{"formula": "In2PSb", "sg": "P3m1", "case": "(11-20) surface, 8.9 Å film", "xc": "DFT (r2SCAN)", "surface energy [J/m²]": 0.39}
{"formula": "TaNbN2", "sg": "Imm2", "case": "(100) surface, 5.8 Å film", "xc": "DFT (PBE)", "work function [eV]": 4.73}
{"formula": "ordered TiSi₀.₇₅Ge₀.₂₅", "sg": "Cmmm, No. 65", "xc": "PW91", "density of states within about 0.4 eV of the Fermi level [states/eV per atom]": 0.594}
{"formula": "Hf2SSeTe2", "sg": "Cm", "case": "sheet, 1 layer", "xc": "PBE+D3(BJ)", "work function [eV]": 4.82}
{"formula": "SnSiO4", "sg": "Cmmm", "case": "F substituting for O (next to 2 Si), under +1% of biaxial strain in the (001) plane ({001} on the underlying tetragonal axes), 25% F", "xc": "DFT (PBEsol)", "lattice constant a [Å]": 6.338, "lattice constant b [Å]": 6.501, "lattice constant c [Å]": 3.208, "mean distance from the doped site to its 2 nearest neighbours [Å]": 1.969, "change in volume per atom [%]": 9.198}
{"formula": "BaSrZrSnO₆", "sg": "F4̄3m, No. 216", "xc": "DFT (PBEsol)", "remark": "doubtful: the cell and its end members may not have kept one structure", "energy of mixing from Ba2ZrSnO6 and Sr2ZrSnO6 in the Fm-3m structure [meV/atom]": 3.592}
{"formula": "PbSnO₂", "sg": "P4/nmm, No. 129", "case": "isolated sheet, 4 layers", "xc": "PBE0@PBE", "calculated band gap [eV]": 2.06}
{"formula": "epsilon-cobalt monosilicide(001) slab", "case": "8.9 Å film", "measured": "CoSi (P213): work function = 4.87 eV (polycrystal)", "xc": "DFT (PBEsol)", "work function [eV]": 4.62}
{"formula": "TaVO4", "sg": "Cmmm", "xc": "DFT (PBEsol)", "density of states within about 0.4 eV of the Fermi level [states/eV per atom]": 0.502, "spin polarisation near the Fermi level [%]": 87.30, "largest spin moment on one atom [μB]": 1.361}
{"formula": "LuNi2B2C", "sg": "I4/mmm", "case": "(100) surface, 6.9 Å film", "xc": "PET-OMat-S (machine-learned potential)", "surface energy [J/m²]": 2.12}
{"formula": "4H-Ge", "sg": "P63/mmc", "measured": "Ge (Fd-3m): volume = 22.64 Å³/atom (298 K, diffraction)", "xc": "DFT (PBEsol)", "volume [Å³ per atom]": 23.0}
{"formula": "AgP₂VSe₆", "sg": "C2, No. 5", "case": "isolated sheet, 2 layers", "xc": "rev-vdW-DF2", "remark": "doubtful: the cells may differ in a second way, such as a distortion that only some of them made, so their differences needn't come from the stated change", "cleavage energy [J/m²]": 0.26}